{"compound": "H₂O₂Zn", "system": "two-dimensional crystal", "method": "r2SCAN meta-GGA", "calculated band gap [eV]": 2.96}
{"compound": "VCr3Si4", "space_group": "R3", "system": "+0.8% biaxial strain in the (0001) plane", "method": "GGA-PBEsol", "density of states within about 0.2 eV of the Fermi level [states/eV per atom]": 0.918, "energy relative to the unstrained cell [meV/atom]": 1.952, "mean in-plane stress, positive in tension [GPa]": 3.144}
{"compound": "intermetallic WMoCu₅Ir", "space_group": "Amm2, No. 38", "method": "BLYP", "remark": "doubtful: it includes the strain energy of another functional's geometry", "energy of formation [eV per atom]": 0.24}
{"compound": "lithium titanium iron oxide Li₄TiFe₃O₈", "space_group": "C2/m, No. 12", "method": "r2SCAN meta-GGA", "net moment [μB per atom]": 0.32}
{"compound": "hafnium vanadium sulfide HfVS₄", "system": "two-dimensional crystal, in-plane ε_xx = ε_yy = +1%", "method": "GGA-PBEsol", "density of states within about 0.2 eV of the Fermi level [states/eV per atom]": 0.487, "spin polarisation near the Fermi level [%]": 89.74, "largest spin moment on one atom [μB]": 0.979, "energy relative to the unstrained cell [meV/atom]": 1.550, "mean in-plane stress, positive in tension [N/m]": 0.866}
{"compound": "zirconium carbide ZrC₁₂", "space_group": "Fm3̄m, No. 225", "system": "in the unit cell of ZrB₁₂", "method": "GGA-PBEsol", "density of states within about 0.4 eV of the Fermi level [states/eV per atom]": 0.489}
{"compound": "cubic NSc", "system": "biaxially strained by +3% in the (001) plane, cell otherwise fixed", "method": "GGA-PBEsol", "remark": "without LO-TO splitting", "top optical phonon [cm⁻¹]": 311, "expt.": "NSc (Fm-3m): highest zone-centre phonon 340.7 cm⁻¹ (film, spectroscopic ellipsometry)"}
{"compound": "Si7C6Ge", "space_group": "R3m", "method": "rev-vdW-DF2", "volume [Å³ per atom]": 12.2}
{"compound": "ordered W₀.₅Mo₀.₅O₃", "space_group": "P2₁/m, No. 11", "method": "HSE06 hybrid DFT", "calculated smallest direct gap [eV]": 3.144}
{"compound": "TiNbCN", "space_group": "Cm", "system": "-1.5% biaxial strain in the (001) plane", "method": "r2SCAN meta-GGA", "volume [Å³ per atom]": 10.2}
{"compound": "MgZnTe2", "space_group": "P-4m2", "system": "+3% biaxial strain in the (001) plane, other dimensions held", "method": "GGA-PBEsol", "mean distance to the nearest neighbour [Å]": 2.734, "shortest distance from Zn to its first shell of neighbours [Å]": 2.704, "longest distance from Zn to its first shell of neighbours [Å]": 2.704}
{"compound": "titanium tantalum niobium carbide TiTaNbC₃", "space_group": "Pm, No. 6", "system": "sheared by +1.5% between the [001] and [100] axes", "method": "r2SCAN meta-GGA", "mean distance to the nearest neighbour [Å]": 2.196, "shortest distance from Ti to its first shell of neighbours [Å]": 2.183, "longest distance from Ti to its first shell of neighbours [Å]": 2.241}
{"compound": "Mn₂Na₃O₆Sb", "space_group": "C2/m, No. 12", "method": "PBE+U", "largest spin moment on one atom [μB]": 4.600}
{"compound": "berthierite (FeSb2S4)", "space_group": "Pnma", "system": "-2.4% uniaxial strain along [100]", "method": "GGA-PBEsol", "remark": "doubtful", "volume [Å³ per atom]": 18.7, "expt.": "unstrained FeSb2S4 (Pnma): volume 21.65 Å³/atom (diffraction)"}
{"compound": "indium gallium oxide InGaO₃", "space_group": "R3̄, No. 148", "system": "+2% equibiaxial strain in (0001)", "method": "r2SCAN+rVV10", "volume [Å³ per atom]": 11.3, "expt.": "unstrained InGaO3 (P63/mmc): volume 11.42 Å³/atom (diffraction)"}
{"compound": "Cs2PtCl6", "space_group": "Fm-3m", "system": "-0.75% uniaxial strain along [001]", "method": "GGA-PBE", "density [g/cm³]": 3.774, "mean distance to the nearest neighbour [Å]": 2.663, "shortest distance from Pt to its first shell of neighbours [Å]": 2.353, "longest distance from Pt to its first shell of neighbours [Å]": 2.353, "mean transverse strain [%]": 0.218, "expt.": "unstrained Cs2PtCl6 (Fm-3m): density 4.197 g/cm³"}
{"compound": "Hf3ZrO8", "space_group": "Pmm2", "system": "at 6 GPa", "method": "HSE06@PBE", "calculated band gap [eV]": 6.35}
{"compound": "As₂Fe₂O₈Sr", "space_group": "R3̄, No. 148", "method": "PBE+U", "net moment [μB per atom]": 0.61}
{"compound": "barium aluminum lead oxide BaAl₂PbO₆", "space_group": "P4/mmm, No. 123", "method": "GGA-PBE", "volume [Å³ per atom]": 11.6}
{"compound": "intermetallic MnFe₃", "space_group": "P4/mmm, No. 123", "method": "GGA-PBE", "volume [Å³ per atom]": 11.4}
{"compound": "ordered Hf₀.₂₅Ti₀.₇₅O₂", "space_group": "C2/m, No. 12", "method": "GFN1-xTB (tight binding)", "remark": "doubtful", "mean electron mass [electron masses]": 1.30}
{"compound": "Cd₂GeMgO₄", "space_group": "Amm2, No. 38", "method": "GGA-PBE", "energy of formation [eV per atom]": -1.30}
{"compound": "In2Al2AsSb3", "space_group": "Pmm2", "system": "-1.6% biaxial strain in the (100) plane", "method": "GGA-PBEsol", "hole mass (harmonic mean over directions) [m_e]": 0.097, "energy relative to the unstrained cell [meV/atom]": 4.837, "mean in-plane stress, positive in tension [GPa]": -1.612}
{"compound": "lead zirconium hafnium oxide Pb₃ZrHf₂O₉", "space_group": "Pmm2, No. 25", "method": "HSEsol", "calculated smallest direct gap [eV]": 3.641}
{"compound": "cobalt bromide CoBr₂", "system": "two-dimensional crystal, in-plane ε_xx = ε_yy = +3%", "method": "SevenNet-l3i5 (machine-learned potential)", "energy relative to the unstrained cell [meV/atom]": 11.69, "mean in-plane stress, positive in tension [N/m]": 1.492}
{"compound": "intermetallic Ni₂In₃", "space_group": "P3̄m1, No. 164", "system": "-1% equibiaxial strain in (0001)", "method": "GGA-PBE", "lattice constant a [Å]": 4.387, "lattice constant c [Å]": 5.402, "density [g/cm³]": 8.517, "mean distance to the nearest neighbour [Å]": 2.658, "shortest distance from Ni to its first shell of neighbours [Å]": 2.646, "longest distance from Ni to its first shell of neighbours [Å]": 2.960, "expt.": "unstrained Ni2In3 (δ', D5_13, P-3m1): a = 4.39, c = 5.3 Å"}
{"compound": "chalcopyrite CdSb₂Sn", "method": "PET-OMat-S (machine-learned potential)", "energy of formation [eV per atom]": -0.03}
{"compound": "hR6-CaSi₂", "method": "DFT-LDA", "volume [Å³ per atom]": 20.7, "expt.": "CaSi2 (P-3m1): volume 22.25 Å³/atom (diffraction)"}
{"compound": "intermetallic Fe₃Co₂Pd", "space_group": "P4/mmm, No. 123", "method": "WC", "density of states within about 0.2 eV of the Fermi level [states/eV per atom]": 0.644, "spin polarisation near the Fermi level [%]": -55.91, "largest spin moment on one atom [μB]": 2.851}
{"compound": "GeO₈SiW₂", "space_group": "Pmmm, No. 47", "system": "sheared by +2.25% between the [001] and [100] axes", "method": "GGA-PBE", "mean distance to the nearest neighbour [Å]": 1.893, "shortest distance from O to its first shell of neighbours [Å]": 1.829, "longest distance from O to its first shell of neighbours [Å]": 2.023}
{"compound": "tausonite (O₃SrTi)", "system": "+0.8% equibiaxial strain in (110)", "method": "GGA-PBE", "calculated band gap [eV]": 1.83, "expt.": "unstrained O3SrTi (cubic perovskite, Pm-3m): band gap 3.2 eV"}
{"compound": "yttrium scandium gallium nitride Y₃Sc₄GaN₈", "space_group": "Pm, No. 6", "method": "PBE0", "calculated smallest direct gap [eV]": 2.126}